First-principles data

GGA-PBEsol gives RbK2TlBr4 in P2/m (+2.4% biaxial strain in the (001) plane) a volume of 37.0 Å³ per atom.
r²SCAN+rVV10 predicts that Ni3Ga in I4/mmm, tetragonal has a volume of 10.9 Å³ per atom.
LDA gives cubic BaFeO3 a volume of 11.4 Å³ per atom. When BaFeO3 (R3m) is measured, the volume is 13.08 Å³/atom (293 K, diffraction).
HSE gives HfTiSi in P4/nmm, tetragonal (+0.8% [110] uniaxial strain) a volume of 17.2 Å³ per atom.
SCAN predicts that Nb2VS3 in R32, rhombohedral has a volume of 15.0 Å³ per atom.
rVV10 gives Y5N4 in R-3m, rhombohedral a volume of 17.0 Å³ per atom.
OFR2 predicts that SiSn in R-3m (+1% uniaxial strain along [0001]) has a volume of 26.8 Å³ per atom.
AM05 gives AgInGeSe4 in I-4, tetragonal (+0.5% [001] uniaxial strain) a volume of 26.2 Å³ per atom.
GGA-PBEsol predicts that AgMn2InTe4 in I-42m (-1.5% biaxial strain in the (001) plane) has a volume of 30.5 Å³ per atom.
GGA-PBEsol predicts that Hg5Zn2Se7 in I-4m2, tetragonal has a volume of 26.8 Å³ per atom.
r²SCAN predicts that CrMo2Ir6Zn3 in Cmmm, orthorhombic has a volume of 13.9 Å³ per atom.
GGA-PBEsol predicts that Mg2PtAg in P4/mmm has a volume of 16.4 Å³ per atom.
r²SCAN gives Sc2C in P-3m1 (+0.5% biaxial strain in the (0001) plane) a volume of 18.2 Å³ per atom.
GGA-PBEsol gives AlIn3Ga2As2P4 in C2, monoclinic a volume of 23.5 Å³ per atom.
r²SCAN gives ordered AlP0.75As0.25 in P-4m2, tetragonal a volume of 21.1 Å³ per atom.
PET-OMat-S (machine-learned potential) gives MgGdPtGe2 in I-4m2, tetragonal a volume of 19.4 Å³ per atom.
LDA predicts that K in Im-3m, cubic (-1% isotropic strain within the (001) plane) has a volume of 57.9 Å³ per atom. When unstrained K (Im-3m) is measured, the volume is 75.62 Å³/atom (diffraction).
PET-OMAD-S+D3(BJ) (machine-learned potential) predicts that ordered BaS0.5Se0.5 in R-3m, rhombohedral has a volume of 32.3 Å³ per atom.
r²SCAN gives AgAlTe2 in Pmn21 a volume of 31.1 Å³ per atom. In experiments on AgAlTe2 (I-42d), the volume is 29.31 Å³/atom (diffraction).
r²SCAN gives Si7C in Pmm2 a volume of 17.3 Å³ per atom.
GGA-PBEsol gives PdSn2 in Fm-3m, cubic a volume of 22.3 Å³ per atom. Measurements on PdSn2 (I41/acd) find a volume of 21.37 Å³/atom (diffraction).
MACE-MPA-0 (machine-learned potential) gives InLaPt4 in F-43m, cubic a volume of 19.4 Å³ per atom.
HSE predicts that β-W-type Nb3In has a volume of 18.5 Å³ per atom. As measured, it has a volume of 18.64 Å³/atom (diffraction).
HSE predicts that ZrCo2Ge in Immm, orthorhombic has a volume of 13.9 Å³ per atom.